Computed values

formula & space group & system & expt. & method & remark & result \\
\hline
MgIr2In & Fm-3m & - & - & vdW-DF & - & density of states within about 0.2 eV of the Fermi level 0.311 states/eV per atom; mean Fermi velocity 8.502 10⁵ m/s \\
rhombohedral PbHfO$_{3}$ (lead hafnium oxide) & R3m & - & PbHfO3 (Pbam): volume 14.10 Å³/atom (100 K, diffraction) & PET-OMAD-S (machine-learned potential) & - & volume 14.1 Å³/atom \\
monoclinic HfO$_{4}$Sn & C2/c & +1.5% biaxial strain in the (100) plane, other dimensions held & - & r²SCAN & - & mean distance to the nearest neighbour 2.041 Å; shortest distance from O to its first shell of neighbours 2.012 Å; longest distance from O to its first shell of neighbours 2.231 Å \\
cubic Ni$_{3}$Rh & Pm-3m & - & - & HSE & - & density of states within about 0.4 eV of the Fermi level 0.420 states/eV per atom; spin polarisation near the Fermi level -55.45 %; largest spin moment on one atom 1.117 μB \\
orthorhombic ordered Cd$_{0.8}$Zn$_{0.2}$S$_{0.6}$Se$_{0.4}$ & Imm2 & - & - & Stillinger-Weber (force field) & without LO-TO splitting & highest zone-center phonon 424 cm-1 \\
orthorhombic Ag$_{2}$CaGa$_{4}$Y & Amm2 & - & - & GGA-PBEsol & - & density of states within about 0.2 eV of the Fermi level 0.307 states/eV per atom; shear modulus (Hill average) 47.83 GPa; Young's modulus (Hill average) 119.1 GPa; Poisson's ratio (Hill average) 0.244; longitudinal speed of sound in a polycrystal 4.561 km/s; transverse speed of sound in a polycrystal 2.652 km/s \\
BeCd2Zn3Te6 & P3m1 & - & - & GGA-PBEsol & doubtful & mean electronic relative permittivity 8.829; long-wavelength refractive index (mean over directions) 2.971 \\
monoclinic Cl$_{2}$HfI$_{4}$Rb$_{2}$ & C2/m & - & - & GGA-PBEsol & - & computed band gap 2.27 eV \\
cubic InNi$_{3}$ & Pm-3m & - & a = 3.75 Å (powder) & r²SCAN & - & lattice constant a 3.699 Å; density 9.546 g/cm³; mean distance to the nearest neighbour 2.615 Å \\
monoclinic Lu$_{2}$Si$_{2}$O$_{7}$ (lutetium disilicate) & C2/m & -1.5% biaxial strain in the (100) plane & unstrained Lu2Si2O7 (C2/m): optical gap 7.15 eV (10 K, exciton peak in synchrotron VUV luminescence excitation) & HSE & - & computed smallest direct gap 6.518 eV \\
cubic CuHfMgRu & F-43m & - & - & r²SCAN & - & volume 15.8 Å³/atom \\
monoclinic PbNb$_{2}$O$_{6}$ (lead niobate) & C2/m & +1.5% biaxial strain in the (001) plane & - & r²SCAN & - & energy relative to the unstrained cell 3.976 meV/atom; mean in-plane stress, positive in tension 2.844 GPa \\
rhombohedral Ba$_{2}$CuZn & R3m & at 3 GPa & - & WC & - & density of states within about 0.2 eV of the Fermi level 0.853 states/eV per atom; mean Fermi velocity 3.829 10⁵ m/s \\
monoclinic AuK$_{2}$LiS$_{2}$ & C2/m & - & - & r²SCAN & without LO-TO splitting & highest zone-center phonon 597 cm-1 \\
SnTiCaBaO$_6$ & F-43m, #216 & - & - & MACE-MPA-0 (machine-learned potential) & - & volume 13.2 Å³/atom \\
tetragonal NPdSr$_{2}$Zn & P4/mmm & - & - & HSE & - & lowest optical phonon at the zone centre (negative if imaginary) 43.85 cm⁻¹ \\